r2SCAN meta-GGA predicts that Be₄O₇Se (space group F-43m, #216) has an atomic volume of 8 Å³ per atom.
LAK predicts that Co₂MoTa (space group Cmmm, #65) has an atomic volume of 14 Å³ per atom.
r2SCAN+rVV10 gives Se₄Sn₃Te₂ (space group P-3m1, #164) an atomic volume of 28 Å³ per atom.
MACE-MPA-0 (machine-learned potential) predicts that Y2SnSe4 (space group C2/m) has an atomic volume of 30 Å³ per atom.
HSE06 hybrid DFT predicts that SrMo2Si2C (space group P4/mmm) has an atomic volume of 16 Å³ per atom.
DFT (PBEsol) gives Al₃CuFeRu (space group I4/mmm, #139) an atomic volume of 13 Å³ per atom.
vdW-DF-cx gives RuCu3Al4 (space group P4/mmm) an atomic volume of 13 Å³ per atom.
r2SCAN meta-GGA gives Hf₂O₇Sc₂ (space group C2/m, #12) an atomic volume of 14 Å³ per atom.
r2SCAN meta-GGA gives Ta2Al3Sn (space group Fmmm) an atomic volume of 22 Å³ per atom.
r2SCAN meta-GGA predicts that B₂TiW₂ (space group P4/mbm, #127) has an atomic volume of 11 Å³ per atom.
DFT-LDA predicts that Au₅Sr (space group P6/mmm, #191) has an atomic volume of 20 Å³ per atom. When it is measured, the volume is 21.10 Å³/atom (diffraction).
DFT (PBEsol) predicts that MgSe₃Zn₂ (space group P6₃mc, #186) has an atomic volume of 24 Å³ per atom.